First-principles data

Zn4ZrSb2As2 (space group No. 123) / PBEsol / electronic DOS in a window of about ±0.2 eV centered on the Fermi energy: 0.294 states/eV per atom
Ti2TaPd3Ge3 (space group No. 38) / PBEsol / electronic DOS in a window of about ±0.2 eV centered on the Fermi energy: 0.502 states/eV per atom
Cs2S3 (space group Cmc21) / LDA / calculated lowest direct band-gap energy E_dir: 1.294 eV
Si2GeSn (space group R3m), -1% uniaxial strain along [11-20] / GFN1-xTB (tight binding) / cell volume per atom: 24 A^3/atom
TiWGe (space group No. 189) / PBEsol / ΔH_f: -0.3 eV per atom
sinoite (Si2N2O), +1% [100] uniaxial strain / PBE0@PBE / calculated band gap: 7.3 eV
PdNiCuAg (space group No. 8) / LDA / electronic DOS in a window of about ±0.2 eV centered on the Fermi energy: 0.929 states/eV per atom / average Fermi velocity: 2.725 10⁵ m/s / spin polarisation in the vicinity of the Fermi level: -37.12 % / largest single-site spin moment (m_max): 0.246 Bohr magnetons
B1 ZrN / r²SCAN / second-order elastic constant C44: 124.4 GPa / Poisson's ratio ν_H in the Hill approximation: 0.252 / polycrystalline longitudinal elastic wave velocity v_l: 8.090 km/s / polycrystalline transverse sound velocity: 4.658 km/s / θ_D from elastic constants: 671.3 K; vs observed: C44 138 GPa (rock salt), Poisson's ratio 0.25, Debye temperature 515 K (calorimetric)
Au3Zn2 (space group No. 166) / PBE / cell volume per atom: 17 A^3/atom
layered hexagonal ScN / PBEsol / cell volume per atom: 13 A^3/atom; vs observed: ScN (Fm-3m): volume 10.94 Å³/atom (diffraction)
SnCdGe2N4 (space group No. 8), at the lattice parameters of SnZnGe2N4 / PBE (remark: doubtful: the gap is so narrow that the bands may be inverted) / hole eff. mass (directional harmonic avg.): 1.078 mₑ
Y3Ga4N7 (space group No. 12) / PBEsol / hole eff. mass (directional harmonic avg.): 0.566 mₑ
ZrNb7 (space group No. 10), -2.25% biaxial strain in (100), no Poisson relaxation / ADP (force field) / E(ε) − E(0): 20.57 meV atom⁻¹ / mean in-plane stress σ_∥ (positive = tensile): -8.777 GPa
InTe (space group No. 140), (001) biaxial strain, ε = +1% / LDA / E(ε) − E(0): 0.991 meV atom⁻¹ / mean in-plane stress σ_∥ (positive = tensile): 0.441 GPa
Nb5Al2C3 (space group No. 166) / PET-OMAD-S (machine-learned potential) / second-order elastic constant C44: 132.8 GPa / Poisson's ratio ν_H in the Hill approximation: 0.236 / polycrystalline longitudinal elastic wave velocity v_l: 6.902 km/s / polycrystalline transverse sound velocity: 4.056 km/s / θ_D from elastic constants: 559.4 K
TiZrN2 (space group P-6m2) / PBEsol / electronic DOS in a window of about ±0.2 eV centered on the Fermi energy: 0.273 states/eV per atom / direction-averaged Drude plasma frequency: 4.428 eV / basal-plane Drude plasma energy ħω_p: 3.466 eV / ω_p ∥ c: 5.899 eV / bulk resistivity × MFP, directional mean: 14.24 10⁻¹⁶ Ω m² / product of resistivity and electron mean free path in the ab plane: 22.96 10⁻¹⁶ Ω m²
Zn3STe2 (space group No. 8), (010) biaxial strain, ε = -1.5% / PBE / cell volume per atom: 26 A^3/atom
W2CrO9 (space group No. 65) / PET-OMAD-S (machine-learned potential) / VRH shear modulus G: 108.5 GPa / E_VRH: 269.5 GPa / Poisson's ratio ν_H in the Hill approximation: 0.241 / polycrystalline longitudinal elastic wave velocity v_l: 7.626 km/s / polycrystalline transverse sound velocity: 4.452 km/s / θ_D from elastic constants: 606.4 K
PtPdSi2 (space group No. 11), (010) biaxial strain, ε = -1% / PBEsol / largest Pd–ligand distance in the first coordination shell: 2.863 Å / strain along the (010) plane normal: 1.257 %
CdZnO2 (space group P3m1) / vdW-DF-C09 / cell volume per atom: 14 A^3/atom
Sr3CaCr4O12 (space group No. 6) / PBE+U / ΔH_f: -2.6 eV per atom
ZrMoN2 (space group R-3m), on the lattice of TiMoN2 / optB88-vdW / electronic DOS in a window of about ±0.2 eV centered on the Fermi energy: 0.435 states/eV per atom / average Fermi velocity: 6.132 10⁵ m/s
WP (space group No. 187) / optB88-vdW / electronic DOS in a window of about ±0.2 eV centered on the Fermi energy: 0.407 states/eV per atom / average Fermi velocity: 6.440 10⁵ m/s
AsSbSTe2 (space group No. 160) / optB88-vdW / ΔH_f: -0.2 eV per atom
zinc-blende InN, (001) biaxial strain, ε = -2.4% / PBEsol / lowest optical phonon frequency at Γ (imaginary shown as negative): 458.2 cm^-1
KNiPS4 (space group No. 136), (001) biaxial strain, ε = +2% / PET-OMat-S (machine-learned potential) / E(ε) − E(0): 4.033 meV atom⁻¹ / mean in-plane stress σ_∥ (positive = tensile): 1.133 GPa
WSe3 (space group No. 14) / PBEsol / electronic DOS in a window of about ±0.4 eV centered on the Fermi energy: 0.446 states/eV per atom
Nb4Al3C6 (space group No. 194) / PBE (remark: doubtful: it includes the strain energy of another functional's geometry) / ΔH_f: -0.4 eV per atom
BiGaSe2Te (space group No. 156), at 1 gigapascals / LDA / cell volume per atom: 25 A^3/atom
SnO2 (space group No. 15) / PBEsol / cell volume per atom: 16 A^3/atom; vs observed: SnO2 (P42/mnm): volume 11.91 Å³/atom (diffraction)
WMoS4 (space group No. 187) / LDA / calculated band gap: 0.7 eV; vs observed: WMoS4 (alloy, P63/mmc): band gap 1.4 eV (photoluminescence at ambient conditions)
Sc8AlInN10 (space group No. 83) / PBEsol / cell volume per atom: 11 A^3/atom